Experiment gives GeSe (Pnma) a volume of 22.57 Å³/atom (diffraction). germanium monoselenide (P63mc, No. 186) was studied in rev-vdW-DF2, where its volume per atom equals 28.6 Å³/atom.